Calculated properties

Q: What does a learned potential, on a structure that the potential relaxed and DFT didn't give for CsAgF4 (C2/m)?
A: The volume of the MLFF-optimized structure without DFT optimization is 17.83 Å^3/atom, the MLIP formation energy (MLIP-relaxed structure, no DFT relaxation) is -1.747 eV atom⁻¹ and the energy relative to competing phases from a machine-learning potential, on a geometry optimized with the potential but not with DFT is 16 meV atom⁻¹.

Q: What does GGA-PBE give for LaRu4P12 (Im-3)?
A: The cell volume per atom is 15.7 Å^3/atom.

Task: estimate the r²SCAN result for α-BiFeO3.
Answer: max. AM spin splitting 0.22 eV, mean altermagnetic spin-splitting energy ⟨ΔE⟩ 0.043 eV and altermagnetic (AM) stabilisation energy ΔE = min(E_non-AM) − min(EAM) 74.5 meV per magnetic atom

Task: estimate the HSE result for Cs2AgFeBr6 (Fm-3m).
Answer: formation energy from the elements -1.23 eV atom⁻¹

Task: estimate the r²SCAN result for ScCrFeSi2 (Cmme).
Answer: maximum atomic magnetic moment μ_max 2.42 μB, μ0M 0.00 T, magnitude of the spin polarisation of the Fermi-level density of states 0.0 % and FM stabilisation energy against the most favourable competing order -39.7 meV per magnetic atom

Task: estimate the DD-r2SCANH with spin-orbit coupling result for ZnP2O6 (P2_1).
Answer: calculated bandgap 10.15 eV

Task: estimate the HSE result for SrTiO3 (R-3).
Answer: calculated direct gap Eg^dir 5.44 eV
Experiment gives SrTiO3 (cubic perovskite, Pm-3m) a smallest direct gap of 3.77 eV (single crystal, 300 K, spectroscopic ellipsometry).

Task: estimate the GGA-PBE result for LaOsSi (P4/nmm).
Answer: magnetic moment per atom 0.00 μB per atom

Task: estimate the r²SCAN result for Sr3Cu2Cr2O5S2 (I4/mmm).
Answer: cell volume per atom 14.1 Å^3/atom

Q: What does r2SCAN+rVV10 give for CsNaLa2O4 (Pmc2_1)?
A: The bulk modulus B0 is 41 GPa.

Q: What does r2SCAN+rVV10 give for CdI2-type VI2?
A: The FM stabilisation energy with both spin configurations on a common structure is -15.8 meV per magnetic atom, the Δ(E_↑↓ − E_↑↑) per 1% increase in cell volume is 1.30 meV per magnetic atom, the excess volume ΔV/V of the FM configuration over the antiparallel configuration is 1.07 %, the FM/AFM ratio of local magnetic moment magnitudes is 1.02, the magnitude of the shift in the ferromagnetic stabilization energy relative to antiparallel order for a 1% larger cell volume is 1.30 meV per magnetic atom and the magnitude of the critical volume strain for the energy crossover of the two magnetic orderings is 5.8 %.

Task: estimate the HSE result for BiTeI (P3m1).
Answer: calculated bandgap 1.78 eV
Measurements on it find an optical gap of 0.46 eV (light polarised E parallel to c, possibly direct transition).

Task: estimate the r²SCAN result for ordered VI0.5Br1.5 (Pc).
Answer: density 4.88 g cm⁻³

Q: What does r²SCAN give for Na7BaUP (P4/nmm)?
A: The density is 2.54 g cm⁻³, the energy above the lowest-energy combination of other phases is 64 meV atom⁻¹ and the cohesive energy per atom is 2.08 eV atom⁻¹.

Task: estimate the r2SCAN+U result for MnFeF6 (P-3).
Answer: maximum atomic magnetic moment μ_max 4.10 μB, μ0M 0.23 T and FM stabilisation energy against the most favourable competing order -37 meV per magnetic atom

Q: What does r²SCAN give for NaBiNi2O6 (P312)?
A: The maximum atomic magnetic moment μ_max is 1.56 μB, the μ0M is 0.00 T and the FM stabilisation energy against the most favourable competing order is -4 meV per magnetic atom.